According to r2SCAN, a (100)-oriented film of Rh₃Sn₄ (about 12 Å thick) has a work function φ of 4.29 eV.
According to r2SCAN, a (010)-oriented Ca₂Pt₂In surface (space group C2/c, #15) (5.6 Å film) has a work function φ of 3.32 eV.
According to SCAN+rVV10, a (100)-oriented film of Mg₂Ag₂In (about 8 Å thick (on the ordered crystal's own axes), with Cu for the outermost Ag) has a work function φ of 3.90 eV.
According to r2SCAN, a (010)-oriented RuRh₂Co₂Al₅ surface (space group Cm, #8) (8.2 Å film) has a work function φ of 4.82 eV.
According to r²SCAN+rVV10, a (100)-oriented Ni₆SiS₂ surface (space group I4mm, #107) (6.9 Å film) has a work function φ of 4.83 eV.
At the r2SCAN level, a (110)-oriented MgHfPt₂Sb₂ surface (space group I4̄2d, #122) (11.1 Å film) shows a work function φ of 4.20 eV.
According to HSE03, a (100)-oriented Hf₂Nb₂CN₂ surface (space group Imm2, #44) (4.4 Å film) has a work function φ of 3.16 eV.
According to mBEEF, a (100)-oriented SrRuSi₂ surface (space group P2₁/m, #11) (9.0 Å film) has a work function φ of 2.46 eV.
At the PBEsol level, the (010) surface of NaMn3O6 (space group C2/m) (12.6 Å film) shows a work function φ of 4.58 eV.
At the r²SCAN+rVV10 level, the (11-20) surface of ScRu2CoGa4 (space group R-3m) (6.4 Å film) shows a work function φ of 4.48 eV.
According to HSE06, the (100) surface of BaMg2AuAg (space group I4mm) (6.7 Å film) has a work function φ of 3.21 eV.
At the r²SCAN+SOC level, the (110) surface of Nb4WMo5 (space group P4/mmm) (9.0 Å film) shows a work function φ of 4.45 eV.
At the r²SCAN+rVV10 level, a F dopant on a S site (FS) in a sheet of ordered InTe₀.₅S₀.₅ (1 in 9) (remark: doubtful) shows a work function φ of 4.57 eV.
According to LDA, an atomically thin sheet of carbon (space group P6/mmm, #191) (4 layers) has a work function φ of 4.66 eV. Experiment gives C (graphene, P63/mmc) a work function of 4.5 eV (monolayer, UPS).
At the N12-SX level, a (110)-oriented La₂ScZn surface (space group P4mm, #99) (10.0 Å film) shows a work function φ of 2.75 eV.
At the PBEsol level, a (101̄0)-oriented epsilon-Fe₃Ge surface (4.4 Å film) shows a work function φ of 4.77 eV.